{"formula": "SrCrF4", "sg": "I4/mcm", "xc": "r²SCAN", "remark": "the magnetic order is undecided", "maximum local magnetic moment [μB]": 3.04, "volume magnetization μ0M [T]": 0.53, "lowest energy among non-FM spin configurations, referenced to FM [meV per magnetic atom]": 0.0}
{"formula": "hexagonal ScAlCO", "sg": "P6₃mc", "measured": "ScAlCO (R-3m): volume 11.55 Å³/atom (293 K, diffraction)", "xc": "r²SCAN+rVV10", "atomic volume [Å³ per atom]": 11.5}